Computed values

Q: What does r2SCAN meta-GGA give for VSnSe4 [P2/m] (-3% uniaxial strain along [010])?
A: The theoretical bandgap is 0.00 eV.

Task: estimate the PBE+SOC result for a sheet of SnSSe (+6% biaxial strain in its plane).
Answer: electron effective mass m* 0.42 mₑ

Q: What does Stillinger-Weber (force field) give for cadmium mercury sulfide (Cd2HgS3) [Imm2] (biaxially strained by -1.5% in the (001) plane)?
A: The energy relative to the unstrained structure is 3.849 meV atom⁻¹ and the mean in-plane stress σ_∥ (positive = tensile) is -1.676 GPa.

Q: What does DFT-LDA give for chromium tantalum nitride (CrTaN2) [P4/mmm] (ferromagnetic configuration)?
A: The electronic density of states near the Fermi level (within about 0.4 eV) is 0.446 states/eV per atom, the spin polarisation near the Fermi level is 3.88 % and the maximum local spin moment is 2.169 μB.

Q: What does DFT-LDA give for Ga3PAs2 [P3m1]?
A: The electron effective mass m* is 0.03 mₑ.

Q: What does PET-MAD-S 1.6 (machine-learned potential) give for rocksalt InAs (remark: without LO-TO splitting)?
A: The highest phonon wavenumber at q = 0 (without LO–TO splitting) is 105 cm⁻¹.
Measurements on InAs (F-43m) find a highest zone-centre phonon of 215 cm⁻¹ (polycrystal, far-infrared reflectivity).

Q: What does DFT (PBEsol) give for TaSbV2O10 [P4]?
A: The E_form is -2.25 eV per atom.

Task: estimate the r2SCAN meta-GGA result for tantalum niobium nitride (Ta5NbN3) [Cm] (under biaxial strain of +2% in the (001) plane, other dimensions fixed).
Answer: electronic density of states near the Fermi level (within about 0.2 eV) 0.347 states/eV per atom, energy relative to the unstrained structure 20.48 meV atom⁻¹ and mean in-plane stress σ_∥ (positive = tensile) 12.11 GPa

Q: What does HSE06 hybrid DFT give for a 2D sheet of MnFeP2Se6 (same cell size and shape as MnFeP2S6)?
A: The maximum local spin moment is 4.353 μB.

Task: estimate the DFT (PBEsol) result for cesium silver magnesium selenide (CsAgMgSe2) [P-4m2] (remark: without LO-TO splitting).
Answer: highest phonon wavenumber at q = 0 (without LO–TO splitting) 255 cm⁻¹

Q: What does PBE+D3(BJ) give for cesium bismuth chloride (Cs3BiCl6) [Fm-3m]?
A: The theoretical bandgap is 3.93 eV.

Task: estimate the DFT (PBEsol) result for rhombohedral perovskite BaTiO3 (remark: doubtful: it includes the strain energy of another functional's geometry).
Answer: energy relative to the P4mm phase -1.05 meV atom⁻¹

Q: What does r2SCAN meta-GGA give for niobium zirconium carbide (Nb4Zr2C3) [C2/m]?
A: The electronic density of states near the Fermi level (within about 0.2 eV) is 0.606 states/eV per atom.

Task: estimate the DFT (PBE) result for PbSi4C5 [R3m] (under biaxial strain of -3.6% in the (0001) plane, other dimensions fixed) (remark: doubtful: the gap is so narrow that the bands may be crossed or inverted).
Answer: theoretical minimum direct band gap 0.414 eV

Q: What does DFT (PBE) give for lead zinc telluride (PbZnTe2) [R-3m]?
A: The E_form is -0.26 eV per atom.

Q: What does DFT (PBE) give for PtNi3Ge2Si2 [Pm] (uniaxially strained by +3% along [001])?
A: The electronic density of states near the Fermi level (within about 0.2 eV) is 0.338 states/eV per atom.

Q: What does DFT (PBE) give for nickel platinum silicide (NiPt3Si4) [Pm] (biaxially strained by -1.2% in the (001) plane)?
A: The electronic density of states near the Fermi level (within about 0.2 eV) is 0.305 states/eV per atom, the energy relative to the unstrained structure is 3.607 meV atom⁻¹ and the mean in-plane stress σ_∥ (positive = tensile) is -3.219 GPa.

Task: estimate the DFT (PBE) result for a 2D sheet of tantalum selenide (TaSe2).
Answer: vacuum work function 4.70 eV

Q: What does Stillinger-Weber (force field) give for HgS [F-43m] (on the lattice of HgSe)?
A: The arithmetic mean of the Voigt and Reuss shear moduli is 23.36 GPa, the Young's modulus E in the Hill approximation is 59.99 GPa, the elastic constant C11 is 69.82 GPa, the elastic constant C12 is 34.60 GPa, the elastic constant C44 is 28.22 GPa and the polycrystalline Poisson's ratio ν (Hill average) is 0.284.
Measurements on unstrained HgS (cubic, F-43m) find a C12 of 62.2 GPa and a C44 of 26.4 GPa. Measurements on unstrained HgS (β, F-43m) find a C11 of 81.3 GPa (300 K).

Q: What does PBE+D3(BJ) give for PtTe2 [P-3m1] (+1% biaxial strain in the (10-10) plane)?
A: The lowest Γ-point phonon frequency excluding acoustic modes (imaginary reported as negative) is 100.3 cm⁻¹.

Task: estimate the DFT (PBE) result for wurtzite GaN [P63mc] (+0.75% biaxial strain in the (0001) plane).
Answer: strain perpendicular to the (0001) plane -0.335 %

Task: estimate the DFT (PBE) result for CdCr2S4 thiospinel (biaxially strained by +0.75% in the (001) plane) (remark: doubtful).
Answer: hole effective mass m_h* harmonically averaged over directions 1.743 mₑ

Q: What does PET-OMAD-S (machine-learned potential) give for HfZr3O8 [P-4m2] (+0.8% biaxial strain in the (001) plane)?
A: The energy relative to the unstrained structure is 2.385 meV atom⁻¹ and the mean in-plane stress σ_∥ (positive = tensile) is 4.290 GPa.

Task: estimate the DFT (PBEsol) result for ZrGeSiN4 [I2_12_12_1].
Answer: hole effective mass m_h* harmonically averaged over directions 0.940 mₑ